HfTi<sub>5</sub>N<sub>6</sub> (#2), +2.4% biaxial strain in the (100) plane by GGA-PBE (remark: doubtful: it relaxed to a cell whose proportions differ from the given one's by over 8%) → average DOS within approximately ±0.4 eV of the Fermi level 0.422 states/eV per atom, strain energy 19.74 meV per atom, ⟨σ<sub>∥</sub>⟩ (tension positive) 12.35 GPa
Sc<sub>4</sub>PdGe<sub>8</sub> (#25), at 5 GPa by GGA-PBEsol → average DOS within approximately ±0.4 eV of the Fermi level 0.369 states/eV per atom
Nb<sub>2</sub>MoVO<sub>8</sub> (#6) by GGA-PBEsol → average DOS within approximately ±0.4 eV of the Fermi level 0.519 states/eV per atom, spin polarisation near the Fermi level 17.94 %
Nb<sub>3</sub>Te<sub>4</sub> (#176), -3% uniaxial strain along [1-100] by GGA-PBE → average DOS within approximately ±0.4 eV of the Fermi level 0.453 states/eV per atom, strain energy 4.893 meV per atom, applied uniaxial stress (σ > 0 for tension) -1.939 GPa
Sn<sub>4</sub>S<sub>3</sub>SeTe<sub>4</sub> (#156), +5.4% shear strain between [11-20] and [1-100] by PBE+D3(BJ) (remark: doubtful: the average over energy may be far from the value at the Fermi level itself, and can even change the other way) → average DOS within approximately ±0.4 eV of the Fermi level 0.401 states/eV per atom
LaFeS<sub>3</sub> (#160) by GGA-PBE (remark: doubtful) → average DOS within approximately ±0.4 eV of the Fermi level 0.582 states/eV per atom
Ni2Ge (Pnma), -1% biaxial strain in the (100) plane by WC → average DOS within approximately ±0.4 eV of the Fermi level 0.469 states/eV per atom, strain energy 2.306 meV per atom, ⟨σ<sub>∥</sub>⟩ (tension positive) -3.290 GPa
Ag<sub>5</sub>CuSn<sub>6</sub> (#164) by GGA-PBEsol → average DOS within approximately ±0.4 eV of the Fermi level 0.349 states/eV per atom, Hill shear modulus 21.30 GPa, Young's modulus (Voigt–Reuss–Hill average) 58.52 GPa, elastic modulus C<sub>11</sub> 95.96 GPa, elastic modulus C<sub>12</sub> 78.65 GPa, elastic modulus C<sub>13</sub> 51.91 GPa
Na2V3S6Te (P-62m), +2.25% shear strain between [0001] and [1-100] by rev-vdW-DF2 → average DOS within approximately ±0.4 eV of the Fermi level 0.428 states/eV per atom
TiNbO<sub>4</sub> (#51), -2.25% uniaxial strain along [010] by SCAN (remark: doubtful: the average over energy may be far from the value at the Fermi level itself, and can even change the other way) → average DOS within approximately ±0.4 eV of the Fermi level 0.602 states/eV per atom
KCoF<sub>3</sub> (#123) by MS2 → average DOS within approximately ±0.4 eV of the Fermi level 0.700 states/eV per atom, highest spin magnetic moment among all atomic sites 2.646 μB [lab value: ordered moment = 3.33 μB (powder, for Co, neutron diffraction)]
CsK2 (P63/mmc) by GGA-PBE → average DOS within approximately ±0.4 eV of the Fermi level 0.851 states/eV per atom
Hf<sub>2</sub>ZrVO<sub>8</sub> (#65) by GGA-PBEsol → average DOS within approximately ±0.4 eV of the Fermi level 0.311 states/eV per atom, spin polarisation near the Fermi level 98.80 %, highest spin magnetic moment among all atomic sites 0.806 μB
Hf3WSi8 (Amm2), on the lattice of Ti3WSi8 by r2SCAN meta-GGA → average DOS within approximately ±0.4 eV of the Fermi level 0.333 states/eV per atom
ZrNb<sub>5</sub>CN<sub>5</sub> (#156) by DFT-LDA → average DOS within approximately ±0.4 eV of the Fermi level 0.293 states/eV per atom
W<sub>3</sub>Mo<sub>5</sub>N<sub>8</sub> (#164), -3% uniaxial strain along [1-100], other dimensions held by GGA-PBEsol → average DOS within approximately ±0.4 eV of the Fermi level 0.362 states/eV per atom, strain energy 20.45 meV per atom, applied uniaxial stress (σ > 0 for tension) -22.12 GPa